MgZnO<sub>2</sub> (P-4m2, No. 115) / PBE+D3 / computed minimum direct band gap: 1.917 eV [experimental value: MgZnO2 (alloy, P63mc): band gap = 4.5 eV (film)]
GeSi3 (C2/m) / PET-OMat-S (machine-learned potential) (remark: without LO-TO splitting) / highest optical phonon frequency at Γ: 493 cm^-1 [experimental value: Si0.75Ge0.25 (diamond-type random alloy, Fd-3m): highest zone-centre phonon = 502 cm⁻¹ (film, 300 K, Raman scattering)]
Cd<sub>2</sub>SeTe (R3m, No. 160) / PBE / volume per atom: 33 A^3/atom
fluorite TiO2 (Fm-3m) / WC / m<sub>e</sub>*: 0.68 m_e [experimental value: TiO2 (anatase, I41/amd): electron mass = 1 m_e (smallest effective mass, slightly oxygen-deficient)]
LaLuAl2O6 (Pmma), Pmma order with 33% unlike pairs / MACE-MPA-0 (machine-learned potential) / E<sub>form</sub>: -3.4 eV atom⁻¹
CuAu-ordered InGaSb<sub>2</sub> / PBE / E<sub>form</sub>: -0.1 eV atom⁻¹
Ti<sub>2</sub>SiGe (C2/m, No. 12), ε<sub>biax</sub> = +2.4% in the (001) plane, all other strains zero / PET-MAD-S 1.6 (machine-learned potential) / wavenumber of the lowest-lying optical phonon at the Brillouin zone centre (negative if imaginary): 49.60 cm^-1
HfTi<sub>2</sub>TaO<sub>8</sub> (Imm2, No. 44) / r2SCAN / density of states N(E) averaged over approximately E<sub>F</sub> ± 0.4 eV: 0.280 states/eV per atom / spin polarization ratio near the Fermi energy: 75.36 % / maximum local spin moment: 0.518 Bohr magnetons
NiFe (R-3m) / MACE-MPA-0 (machine-learned potential) / E<sub>form</sub>: 0.0 eV atom⁻¹
Pb<sub>2</sub>Si<sub>3</sub> (Cm, No. 8) / PET-MAD-S 1.6 (machine-learned potential) / volume per atom: 28 A^3/atom
Sn3GeSe4 (Pm) / HSE06@PBE / computed bandgap energy: 0.9 eV
CrFeAl<sub>2</sub>Ge<sub>2</sub> (P-4m2, No. 115), ε<sub>biax</sub> = +2% in the (100) plane / PET-OMat-S (machine-learned potential) / volume per atom: 15 A^3/atom
GaAl6As6Sb (R3m) / PBE / a: 4.106 Å / unit cell dimension c: 70.40 Å / density: 3.891 g/cm3 / average nearest-neighbor distance: 2.494 Å / min. Al–1NN distance: 2.482 Å / largest Al–ligand distance in the first coordination shell: 2.596 Å
HfNbWC<sub>3</sub> (P3m1, No. 156), at the lattice parameters of TaNbWC<sub>3</sub> / r2SCAN / density of states N(E) averaged over approximately E<sub>F</sub> ± 0.2 eV: 0.329 states/eV per atom
FeCoB (Ima2, No. 46) / MACE-MPA-0 (machine-learned potential) / bulk modulus B: 239 GPa
WAg<sub>3</sub> (I4/mmm, No. 139) / SevenNet-l3i5 (machine-learned potential) / polycrystalline shear modulus in the Voigt-Reuss-Hill approximation: 36.94 GPa / modulus of elasticity (Hill average): 101.4 GPa / single-crystal elastic constant C11: 183.9 GPa / single-crystal elastic constant C12: 141.7 GPa / single-crystal elastic constant C13: 122.2 GPa / single-crystal elastic constant C33: 125.5 GPa
NaLaPb<sub>2</sub>O<sub>6</sub> (Amm2, No. 38) / LDA (remark: doubtful) / density of states N(E) averaged over approximately E<sub>F</sub> ± 0.2 eV: 0.044 states/eV per atom
In2AlP2Sb (I-4m2) / PBE / volume per atom: 27 A^3/atom
NiFe<sub>7</sub>B<sub>4</sub> (Cmm2, No. 35) / vdW-DF-cx / net magnetic moment μ: 1.0 Bohr magnetons per atom
HfW<sub>2</sub>CN<sub>2</sub> (P3m1, No. 156) / optB88-vdW / volume per atom: 11 A^3/atom
Cs<sub>2</sub>CuPBr<sub>6</sub> (P4/mmm, No. 123) / SevenNet-l3i5 (machine-learned potential) / wavenumber of the lowest-lying optical phonon at the Brillouin zone centre (negative if imaginary): -238.4 cm^-1
cadmium(II) telluride (I4/mmm, No. 139) / LDA / energy relative to the rock-salt phase: 0.32 meV/atom
InGa<sub>2</sub>Al<sub>3</sub>Sb<sub>6</sub> (Cm, No. 8) / SevenNet-l3i5 (machine-learned potential) / bulk modulus B: 38 GPa
In<sub>3</sub>GaSe<sub>3</sub>S, 2D sheet, +2.4% in-plane biaxial strain / HSE06@PBE / computed minimum direct band gap: 2.262 eV
Mo<sub>2</sub>Fe<sub>21</sub>C<sub>6</sub> (Fm-3m, No. 225) / PBE / net magnetic moment μ: 1.2 Bohr magnetons per atom
In<sub>2</sub>GaAlP<sub>4</sub> (R3m, No. 160) / PBE+D2 / computed bandgap energy: 0.8 eV [experimental value: Al0.25Ga0.25In0.5P (alloy, F-43m): band gap = 2.25 eV (disordered alloy, at direct-indirect crossover composition)]
Mn<sub>5</sub>Sn<sub>3</sub> (P6<sub>3</sub>/mcm, No. 193) / PET-OMat-S (machine-learned potential) / single-crystal elastic constant C44: 22.80 GPa / polycrystalline Poisson's ratio ν (Hill average): 0.290 / v<sub>L</sub> (polycrystal): 3.636 km s⁻¹ / transverse wave speed c<sub>T</sub> in a polycrystalline solid: 1.978 km s⁻¹ / Debye temperature from elastic constants: 254.6 K
InB<sub>4</sub>AsSb<sub>4</sub> (R3m, No. 160) / MACE-MPA-0 (machine-learned potential) / single-crystal elastic constant C44: 4.22 GPa
MoTaS<sub>4</sub> (P-6m2, No. 187) / PBE+D3(BJ) / E<sub>form</sub>: -1.1 eV atom⁻¹
WTaGe<sub>2</sub>Si<sub>2</sub> (P4mm, No. 99) / LAK (remark: doubtful: it includes the strain energy of another functional's geometry) / E<sub>form</sub>: -0.1 eV atom⁻¹
AlGaN<sub>2</sub> (P3m1, No. 156) / PBEsol / computed bandgap energy: 2.8 eV
GeSi<sub>2</sub> (P-3m1, No. 164), [1-100] axis strained uniaxially by +1.2% / HSE06@PBE / computed minimum direct band gap: 1.745 eV